Sc3In2N5 (space group C2/m), Zr substituting for Sc (site 1 of 2), 1 in 9 by DFT-LDA => calculated largest eigenvalue gap in the neighborhood of the Fermi level 1.267 eV, calculated energy gap between occupied and unoccupied states 0.000 eV
half-Heusler titanium cobalt antimonide, V$_{\mathrm{Ti}}^{×}$, 24 atoms/cell by DFT (PBEsol) (remark: doubtful) => calculated largest eigenvalue gap in the neighborhood of the Fermi level 0.616 eV
3R-MoS2 (space group R3m), sheet, 2 layers by HSE06 hybrid DFT (remark: doubtful: the step to a band edge, which was taken from another method's bands, may not hold here) => VBM depth below vacuum 5.8 eV; vs measured: MoS2 (2H monolayer, P63/mmc): ionisation energy = 6.02 eV (monolayer, UPS)
rhombohedral chromic sulfide, P$_{\mathrm{S}}$, 1-in-18 replacement by PET-OMat-S (machine-learned potential) => substitution energy E$_{sub}$ 1.2 eV